When Sc<sub>2</sub>AsSe (R-3m, no. 166) is calculated with r2SCAN, from the Fermi surface, the average unscreened plasma frequency is 4.47 eV. When Li<sub>5</sub>PdZn (R3m, no. 160) is calculated with r2SCAN, from the Fermi surface, the average unscreened plasma frequency is 5.69 eV. When Hf<sub>5</sub>Ge<sub>3</sub> (I4/mcm, no. 140) is calculated with r2SCAN, from the Fermi surface, the average unscreened plasma frequency is 2.38 eV. When AuGeTe (P213) is calculated with r2SCAN, from the Fermi surface, the average unscreened plasma frequency is 3.56 eV. When Pt2AuZn4 (R-3m) is calculated with r2SCAN, from the Fermi surface, the average unscreened plasma frequency is 6.54 eV. We ran r2SCAN, from the Fermi surface on Zr<sub>2</sub>AlN MAX phase and found that its average unscreened plasma frequency is 4.11 eV. We ran r2SCAN, from the Fermi surface on VWNi<sub>6</sub> (Pmm2, no. 25) and found that its average unscreened plasma frequency is 3.23 eV. We ran r2SCAN, from the Fermi surface on ScTi<sub>3</sub>N<sub>4</sub> (I4/mmm, no. 139) and found that its average unscreened plasma frequency is 6.09 eV. Experimentally, Ti0.75Sc0.25N (alloy, Fm-3m) has a plasma energy of 6.7 eV (film, spectroscopic ellipsometry). When Sc<sub>2</sub>Ni<sub>3</sub>Si (R-3m, no. 166) is calculated with r2SCAN, from the Fermi surface, the average unscreened plasma frequency is 4.50 eV. When Cu<sub>3</sub>Ge (Pm-3m, no. 221) is calculated with r2SCAN, from the Fermi surface, the average unscreened plasma frequency is 8.53 eV. When Sc<sub>2</sub>OsSn (P4/mmm, no. 123) is calculated with r2SCAN, from the Fermi surface, the average unscreened plasma frequency is 3.94 eV. We ran r2SCAN+rVV10, from the Fermi surface on In<sub>3</sub>Se<sub>2</sub> (R-3m, no. 166) and found that its average unscreened plasma frequency is 3.78 eV. We ran r2SCAN, from the Fermi surface on KIr2O6 (P-31m) and found that its average unscreened plasma frequency is 1.02 eV. We ran r2SCAN+rVV10, from the Fermi surface on HfAs<sub>2</sub> (Pnma, no. 62) and found that its average unscreened plasma frequency is 1.60 eV. When HfNbPt<sub>6</sub> (P6<sub>3</sub>/mmc, no. 194) is calculated with r2SCAN, from the Fermi surface, the average unscreened plasma frequency is 2.55 eV. When Co3Ge2Si (P1) is calculated with r2SCAN, from the Fermi surface, the average unscreened plasma frequency is 0.92 eV.